Simulation summary

cubic perovskite potassium niobate | PBE | calculated band gap Eg 1.59 eV
Al2 As7 B3 Ga2 (I-4m2, No. 119), pressurized to 5 GPa | PBEsol | calculated band gap Eg 0.46 eV
Mo2SbS2 (P21/m), -3% biaxial strain in the (001) plane | PBEsol | calculated band gap Eg 0.00 eV
cubic potassium hexachlorotellurate | r2SCAN | calculated band gap Eg 2.70 eV
MgCu2-type YFe2, (111) biaxial strain, ε = -4.5% | PBE | calculated band gap Eg 0.00 eV
Ba3 O2 Se1 (P-3m1, No. 164), in the Sr3O2Se lattice | LDA (VWN) | calculated band gap Eg 0.88 eV
Sc2InAl2N5 (Imm2), Imm2 order with 37% unlike pairs | HSE06 | calculated band gap Eg 2.55 eV
Nb1 O6 Pb2 Sc1 (Amm2, No. 38), (001) biaxial strain, ε = -0.5% | WC | calculated band gap Eg 2.73 eV [experiment: unstrained Nb1 O6 Pb2 Sc1 (alloy, Pm-3m): band gap = 3.2 eV (optical absorption edge)]